With r²SCAN, we obtain for Hf$_5$Si$_3$ (space group I4/mcm) a mean atomic volume of 18 Å^3/atom.

Calculations on PdPtAl$_4$ (space group P4/mmm) with r²SCAN yield a ρ of 6.61 g/cm3, a formation energy ΔE$_{cp}$ relative to the most competing phases of 25 meV atom⁻¹, a cohesion energy of 4.82 eV/atom and an electronic density of states at the Fermi level N(E$_F$) of 0.37 per eV per atom.

With r²SCAN, we obtain for Cr$_2$AlGe$_3$ (space group C2) a formation energy from the elements of 0.1 eV/atom.

With Boltzmann equation in r2SCAN+rVV10, we obtain for HgAl$_2$GeAs$_4$ (space group I$\bar{4}$2m) (temperature: 300, grain: 50) a κ$_l$,avg (300 K, phonon BTE, r2SCAN) of 6.31 W/(m K), a smallest principal value of the lattice thermal conductivity tensor at room temperature from the Boltzmann transport equation with r²SCAN of 5.40 W/(m K), a max-to-min anisotropy ratio of the phonon thermal conductivity at room temperature from r²SCAN BTE calculations of 1.25, an average phonon linewidth-to-frequency ratio at room temperature from the Boltzmann transport equation with r2SCAN of 0.85 %, a proportion of κ$_L$ due to wave-like phonon tunnelling at room temperature (Boltzmann equation, r2SCAN) of 1.18 % and a mean phonon thermal conductivity κ$_{ph}$ at room temperature and 50 nm grain size calculated using r2SCAN with van der Waals corrections of 2.7 W/(m K).

With r²SCAN, we obtain for the (001) surface of PdPtSe2 (space group P42/m) a specific surface energy of 0.8 J m⁻².

With r2SCAN+rVV10, for the best-conducting or the mean polarisation, we obtain for PbLuMn$_2$Te$_8$ (space group P4mm) (wavelength: 633, thickness: 10) a lowest plasmon energy for the electric field along the most conductive direction or averaged over directions of 2.05 eV.

With an optimally tuned hybrid (PBE-based), we obtain for Li$_2$CaO$_2$ (space group P$\bar{3}$m1) a theoretical difference between the minimum direct gap and the fundamental gap with the optimally tuned hybrid functional of 0.21 eV, a tuned percentage of short-range HF exchange of 31.4 % and a Wannier function spread (tuning orbital) of 1.04 Å².

Calculations on NaLa$_2$AuO$_6$ (space group P2$_1$/c) with r²SCAN yield a theoretical energy gap of 2.3 eV.

Calculations on Na$_2$AgCu$_3$O$_6$ (space group C2/m) (temperature: 300, mass of: Ag, mass: 23.0) with Boltzmann equation in PET-MAD, on a structure that the potential relaxed and DFT didn't, with Ag's mass set to 23 yield a proportion of lattice thermal conductivity due to intermode tunnelling at room temperature (Boltzmann transport, ML interatomic potential, modified mass for one element) of 4.00 %, a 4ph share of the total scattering rate of heat-carrying phonons at room temperature (phonon BTE with an ML potential, mass substitution on one element) of 15.0 %, a Λ$_{50}$ at room temperature (phonon BTE, MLIP, mass of one element changed) of 15.6 nm, an a-axis lattice thermal conductivity at room temperature (BTE, machine-learned potential, atomic mass of one element modified) of 3.01 W/(m K), a b-axis lattice thermal conductivity κ$_{lat}$ at room temperature with mass substitution on one element (machine-learned interatomic potential, phonon BTE) of 29.15 W/(m K) and a MLIP-based κ$_{ph}$ parallel to c at room temperature from the Peierls–Boltzmann equation, with one element assigned a different atomic mass of 3.42 W/(m K).

With Boltzmann equation in r2SCAN, with Y's mass set to 45, we obtain for Y$_4$Zr$_3$O$_{12}$ (space group P$\bar{1}$) (temperature: 300, mass of: Y, mass: 45.0) an off-diagonal share of the phonon thermal conductivity at room temperature from r2SCAN Boltzmann transport with one atomic species assigned a different mass of 9.38 %, a Γ$_{4ph}$/Γ$_{total}$ of heat-carrying phonons at room temperature (r2SCAN, BTE, mass of one element changed) of 4.0 %, a κ-weighted median phonon MFP at room temperature with mass substitution on one element (Boltzmann transport, r2SCAN meta-GGA) of 49.0 nm, an a-axis lattice thermal conductivity κ$_{lat}$ at room temperature with mass substitution on one element (r2SCAN, phonon BTE) of 5.98 W/(m K), a r2SCAN lattice thermal conductivity κ$_{lat}$ in the b direction at room temperature from the Boltzmann transport equation with one element's mass altered of 7.35 W/(m K) and a phonon thermal conductivity in the c direction at room temperature from the BTE with r2SCAN force constants and one element assigned a different mass of 5.41 W/(m K).

Calculations on Na2HgCl4 (space group Pbam) (no spin) with r2SCAN+rVV10 yield a theoretical energy gap of 2.8 eV.

With r²SCAN, we obtain for CaHgTi$_2$O$_6$ (space group Pmc2$_1$) a formation energy from the elements of -2.8 eV/atom.

With r2SCAN+rVV10, we obtain for the LaSc$_2$Te$_4$ (131) surface (space group Cmcm) a specific surface energy of 0.6 J m⁻².

With r2SCAN+U, we obtain for KNaMo$_2$O$_4$ (space group R$\bar{3}$m) a net magnetic moment μ of 0.0 μB/atom.

Calculations on scheelite-type zirconium germanate with r²SCAN yield a mean atomic volume of 11 Å^3/atom. When it is measured, the volume is 10.41 Å³/atom (diffraction).

With r²SCAN, we obtain for CuFeSeS (space group Pmm2) (temperature: 300) (remark: without scattering by spins) a LTC in the direction of easiest heat flow at room temperature from the phonon Boltzmann equation at the r2SCAN level of 9.96 W/(m K), a κ$_L$ (avg., isotopically pure, 300 K, r2SCAN-BTE) of 9.01 W/(m K), a lattice thermal conductivity along the a axis at room temperature from the Boltzmann transport equation with r2SCAN of 9.96 W/(m K), a lattice thermal conductivity along the b axis at room temperature (BTE, r2SCAN) of 9.39 W/(m K) and a lattice thermal conductivity along the c axis at room temperature (BTE, r2SCAN) of 7.37 W/(m K).

Calculations on CuSi$_2$P$_3$ (space group P3$_1$) with r2SCAN+rVV10 yield a ρ of 3.32 g/cm3, a formation energy ΔE$_{cp}$ relative to the most competing phases of 6 meV atom⁻¹ and a cohesion energy of 4.33 eV/atom.

Calculations on Hf$_3$AlN (space group Cmcm) with r²SCAN yield a mean atomic volume of 17 Å^3/atom.

Calculations on La$_2$Th$_3$BSb$_3$ (space group P6$_3$/mcm) with r²SCAN yield a ρ of 8.77 g/cm3, a cohesion energy of 5.36 eV/atom and an electronic density of states at the Fermi level N(E$_F$) of 0.79 per eV per atom.

Calculations on KV$_6$S$_8$ (space group P$\bar{3}$) with r²SCAN yield a ρ of 3.77 g/cm3 and a cohesion energy of 4.82 eV/atom.

With rev-vdW-DF2, we obtain for ZnAs2Cl2 (space group P2/m) a net magnetic moment μ of 0.0 μB/atom.

Calculations on In$_3$Se$_4$ (space group R$\bar{3}$m) with phonons alone in r2SCAN, at 300 K yield a r2SCAN electron mean free path at room temperature, including any spin-orbit correction of 5.1 nm and a ρ$_{ph}$(300 K) from r2SCAN with any SOC correction of 99.30 μΩ·cm.

With r²SCAN, we obtain for Ti$_4$VC$_5$ (space group R$\bar{3}$m) a ρ of 5.09 g/cm3, a formation energy ΔE$_{cp}$ relative to the most competing phases of 10 meV atom⁻¹, a cohesion energy of 7.04 eV/atom and an electronic density of states at the Fermi level N(E$_F$) of 0.27 per eV per atom.

Calculations on Cs$_3$RbSnO$_4$ (space group P2$_1$/c) with r²SCAN yield a shear modulus of 10 GPa and an elastic modulus (E) of 28 GPa.

With r²SCAN, we obtain for Li3Ta2NbIr3Ga3 (space group P3m1) a ρ of 12.18 g/cm3, a formation energy ΔE$_{cp}$ relative to the most competing phases of 0 meV atom⁻¹ and a cohesion energy of 5.41 eV/atom.

With the Bethe-Salpeter equation for an X-ray absorption spectrum (on r2SCAN's bands), we obtain for SOF$_2$ (thionyl fluoride) (space group Pmn2$_1$) a σ$_{abs}$ at the first S K-edge XAS peak (BSE) of 0.75 Mb.

With Boltzmann equation in PET-OMat, on a structure that the potential relaxed and DFT didn't, we obtain for Fe$_2$GeO$_5$ (space group Imm2) (temperature: 300) a relative coherence contribution to the lattice thermal conductivity at room temperature (BTE, machine-learned potential) of 1.78 %, a Γ$_{4ph}$/Γ$_{total}$ of heat-carrying modes (300 K, BTE, ML potential) of 7.8 %, a Λ at κ$_{cum}$/κ$_L$ = 0.5 (MLP-based phonon BTE, 300 K) of 46.0 nm, a MLIP lattice thermal conductivity in the a direction at room temperature from the phonon BTE of 27.40 W/(m K), a b-axis lattice thermal conductivity at room temperature (machine-learned interatomic potential, phonon BTE) of 8.72 W/(m K) and a κ$_{ph}$ ∥ c (300 K, BTE, ML potential) of 8.68 W/(m K).

With r2SCAN, of the electrons alone, at long wavelengths, we obtain for ScAlCTe (space group P41) a n$_{max}$ − n$_{min}$ of 0.017 and a refractive index n of 3.047.

Calculations on the HgGe$_5$Si$_2$SbAs (0001) surface (space group P3m1) with r²SCAN yield a specific surface energy of 0.0 J m⁻².

Calculations on Zr$_2$Cl$_3$ (space group P$\bar{3}$m1) with r2SCAN+rVV10 yield a ρ of 4.38 g/cm3, a formation energy ΔE$_{cp}$ relative to the most competing phases of 1 meV atom⁻¹, a cohesion energy of 5.04 eV/atom and an electronic density of states at the Fermi level N(E$_F$) of 0.11 per eV per atom.

With AMSET in r2SCAN with spin-orbit coupling, we obtain for BeSnP$_2$ (space group I$\bar{4}$2d) (temperature: 300, carriers: electrons, doping: 19) an AMSET electron drift mobility at room temperature of 398 cm2/V·s, a Seebeck coefficient calculated with AMSET at room temperature and an electron concentration of 10¹⁹ cm⁻³ of -273 uV/K and a maximum n-type power factor at room temperature (AMSET) of 29.9 μW/(cm K²).

Calculations on Ba$_4$ScSnSb$_2$O$_{12}$ (space group R$\bar{3}$m) with GGA-PBEsol yield a ρ of 6.74 g/cm3, a formation energy ΔE$_{cp}$ relative to the most competing phases of -36 meV atom⁻¹ and an electronic density of states at the Fermi level N(E$_F$) of 0.05 per eV per atom.